Measurements on FeCl2 (R-3m) find a saturation moment per atom of 1.467 μB (single crystal, in a saturating field, 4.2 K, saturation magnetisation above the metamagnetic transition). With DFT-PBE, we obtain for 1T-FeCl2 [P-3m1] a magnetic moment per atom of 1.3 Bohr magnetons per atom.